CrB-type CaSi [#63] by r2SCAN => mean atomic volume 23.7 Å3/atom; vs expt.: volume 24.22 Å³/atom (diffraction)
hexagonal TiB$_2$ by PBE => electronic density of states near the Fermi level (within about 0.4 eV) 0.136 states/eV per atom, G$_H$ 256.1 GPa, VRH Young's modulus 575.5 GPa, elastic stiffness coefficient c$_{11}$ 649.9 GPa, elastic stiffness coefficient c$_{12}$ 69.88 GPa, elastic stiffness coefficient c$_{13}$ 106.0 GPa; vs expt.: shear modulus 263 GPa (isotropic average), Young's modulus 540 GPa (ceramic, hot pressed), C11 690 GPa (hexagonal, single crystal, 298 K), C12 48 GPa (single crystal, dynamic resonance), C13 99 GPa (hexagonal)
orthorhombic TaMo$_3$ intermetallic [#65] by LAK => enthalpy of formation -0.07 eV atom⁻¹
tetragonal RhPtNiAl$_3$ intermetallic [#99] by PBEsol => electronic density of states near the Fermi level (within about 0.2 eV) 0.362 states/eV per atom, G$_H$ 65.93 GPa, VRH Young's modulus 177.7 GPa, elastic stiffness coefficient c$_{11}$ 245.7 GPa, elastic stiffness coefficient c$_{12}$ 155.7 GPa, elastic stiffness coefficient c$_{13}$ 180.9 GPa
SrC$_2$-I by HSE06@PBE => calculated band gap E$_g$ 2.92 eV
rhombohedral potassium lanthanum telluride KLaTe$_2$ [#166] by LDA => mean atomic volume 36.0 Å3/atom; vs expt.: volume 38.36 Å³/atom (diffraction)
rhombohedral Al$_4$C$_3$ [#166], (0001) plane strained biaxially by +1% by PBEsol => total (electronic + ionic) dielectric constant 18.0
ceria (CeO$_2$) [#225], (001) plane strained biaxially by -1% by r2SCAN => calculated band gap E$_g$ 2.19 eV; vs expt.: unstrained CeO2 (Fm-3m): band gap 3.2 eV (approximate value)
tetragonal zinc cadmium sulfide ZnCdS$_2$ [#115] by HSE06@PBE => calculated band gap E$_g$ 2.51 eV
tetragonal tungsten silicide W$_2$Si$_3$ [#139], at the lattice parameters of W$_2$Al$_3$ by LAK => electronic density of states near the Fermi level (within about 0.2 eV) 0.592 states/eV per atom
L12 Pt$_3$Sn by SCAN => mean atomic volume 15.8 Å3/atom; vs expt.: volume 16.00 Å³/atom (diffraction)
hexagonal zirconium telluride ZrTe [#187], -2.4% [0001] uniaxial strain by PET-OMAD-S (machine-learned potential) => mean atomic volume 23.3 Å3/atom; vs expt.: unstrained ZrTe (P-6m2): volume 23.68 Å³/atom (diffraction)
Ga2AlN3 [I-4m2] by PBEsol => softest optical mode frequency at q = 0 (negative if unstable) 172.0 1/cm, κ$_l$,avg (300 K) 116.7 W/m·K, κ$_{lat}$ ⊥ c at room temperature 133.1 W/m·K, mean phonon thermal conductivity κ$_{ph}$ at room temperature, excluding phonon-isotope scattering 127.7 W/m·K
NaCl-type CsF by PBE => polycrystalline longitudinal sound velocity 2.754 km s⁻¹, polycrystalline shear wave velocity 1.467 km s⁻¹, θ$_D$^el 159.8 K; vs expt.: Debye temperature 245 K
β-SiC, at a pressure of 9 GPa by PBEsol => direction-averaged hole mass m$_h$ (harmonic mean) 0.504 m₀; vs expt.: SiC (3C, F-43m) at ambient pressure: hole mass 0.45 m_e
hexagonal titanium tungsten nitride TiWN$_2$ [#187], at the lattice parameters of HfWN$_2$ by PBE => calculated band gap E$_g$ 0.00 eV